DFT results

Task: estimate the optB88-vdW result for ordered Hf0.5Zr0.5GeO4 (Cm) (at 5 GPa).
Answer: theoretical direct band gap 3.934 eV

Q: What does rVV10 give for CoFeSiTi (I-4m2)?
A: The magnetization M is 0.25 Bohr magnetons per atom.
As measured, CoFeSiTi (F-43m) has a saturation moment per atom of 0.3108 μB (magnetometry).

Q: What does r2SCAN give for Al2As3PSr3 (C2) (uniaxial strain ε = -2.4% along [100]) (remark: without LO-TO splitting)?
A: The highest Γ-point phonon frequency is 388 cm^-1.

Task: estimate the PET-OMat-S (machine-learned potential) result for NiPdTi4 (Cmmm).
Answer: lowest zone-center optical phonon frequency (negative if imaginary) 97.36 cm^-1

Q: What does r2SCAN+rVV10 give for Co3Fe2Ga6Ru (C2/m) (remark: doubtful)?
A: The formation energy per atom is -0.15 eV per atom.

Task: estimate the GW (G0W0@r2SCAN) result for TeZn (P63mc) (at 2 GPa).
Answer: theoretical bandgap energy 2.63 eV
Measurements on TeZn (F-43m) at ambient pressure find a band gap of 2.39 eV (2 K).

Task: estimate the HSE06 result for α-PbO2-type O2Sn (Pbcn).
Answer: theoretical bandgap energy 3.13 eV
In experiments on O2Sn (Pbcn), the band gap is 3.74 eV (film, optical transmission).

Q: What does PET-OMat-S (machine-learned potential) give for NiPt2Au9 (C2/m) (+1.5% biaxial strain in the (001) plane) (remark: without LO-TO splitting)?
A: The highest Γ-point phonon frequency is 176 cm^-1.

Q: What does LDA give for rutile GeO2 (P42/mnm) (-2.25% biaxial strain in the (110) plane)?
A: The static εr is 12.7.
In the lab, unstrained GeO2 (P42/mnm) shows a static permittivity of 14.5 (single crystal, in the basal plane, infrared reflectance).

Task: estimate the GW (G0W0@HSE06) result for Cl4Rb2Zn (I4/mmm).
Answer: theoretical bandgap energy 6.41 eV

Q: What does PBEsol+DMFT give for CoInZnZr (F-43m)?
A: The maximum long-time d-shell magnetic moment in the paramagnetic phase is 0.290 Bohr magnetons and the max. d-shell μ_inst is 1.447 Bohr magnetons.

Task: estimate the LDA result for GaGeO3 (P-31m) (uniaxial strain ε = -2.4% along [11-20]).
Answer: E(ε) − E(0) 5.011 meV per atom and σ (uniaxial, tension positive) -5.453 GPa

Q: What does PBEsol give for AgPt4Ti5 (Pmmm)?
A: The formation energy per atom is -0.73 eV per atom.

Task: estimate the PBEsol result for Mg3ZnS4 (I-42m).
Answer: static εr 7.2

Task: estimate the HSE12s result for CuK5O4 (C2/m).
Answer: theoretical bandgap energy 2.71 eV

Task: estimate the PBEsol result for O8Sb2SnSr (C2/m) (remark: doubtful: two programs disagree under PBEsol).
Answer: hole effective mass (harmonic mean over directions) 2.541 m0

Task: estimate the PBEsol result for TiSe2 (Fd-3m).
Answer: polycrystalline longitudinal sound velocity 3.887 km s⁻¹, isotropic aggregate VS 2.140 km s⁻¹ and Debye temperature from elastic constants 256.9 K
Experimentally, TiSe2 (hexagonal layered, charge density wave state, P-3m1) has a Debye temperature of 251 K (powder, calorimetric, heat capacity).

Task: estimate the BLYP result for AgMgNaS4Sn (I-4).
Answer: theoretical bandgap energy 0.91 eV

Q: What does r2SCAN give for La2Pd2SiAs (P-6m2) (at 2 GPa)?
A: The lattice constant a is 4.305 Å, the lattice parameter c is 8.268 Å, the crystal density is 7.430 g/cm³, the average nearest-neighbour interatomic distance is 2.734 Å and the average nearest-neighbor distance at the 3-coordinate Si site is 2.485 Å.

Task: estimate the PBEsol result for AgAl3As2Te2 (P-4m2) ((100) biaxial strain, ε∥ = +1.6%, ε⊥ = 0) (remark: doubtful).
Answer: direction-averaged optical dielectric constant 9.759 and directionally averaged long-wavelength refractive index 3.124

Q: What does LDA give for ordered Zr1.75Ti0.25N (Imm2) (remark: doubtful: it includes the strain energy of another functional's geometry)?
A: The formation energy per atom is -1.52 eV per atom.

Q: What does r2SCAN give for AsBeNa (P4/nmm)?
A: The Tr(κL)/3 at 300 K is 8.683 W/mK, the κ_lat ⊥ c at 300 K is 11.24 W/mK and the average lattice thermal conductivity of the isotopically pure crystal at 300 K is 8.683 W/mK.

Task: estimate the r2SCAN+D3(BJ) result for BaPtCd3 (I4mm).
Answer: density of states N(E) averaged over approximately EF ± 0.2 eV 0.463 states/eV per atom

Task: estimate the r2SCAN result for Al3NbNiW (R3m).
Answer: highest Γ-point phonon frequency of the simulation cell 575.0 cm^-1 and formation energy referenced to the R-3m phases of W2NiAl3 and Nb2NiAl3 -26.62 meV per atom